HSE06 gives a random alloy of Gd0.5Y1.5WO6 in P212121 a calculated VBM–CBM gap of 4.95 eV.
r²SCAN gives BaSr3Ti4O12 in P4/mmm a calculated VBM–CBM gap of 2.22 eV. Experiment gives Ba0.25Sr0.75TiO3 (alloy, Pm-3m) a band gap of 3.4 eV (film, UV-vis spectrophotometry).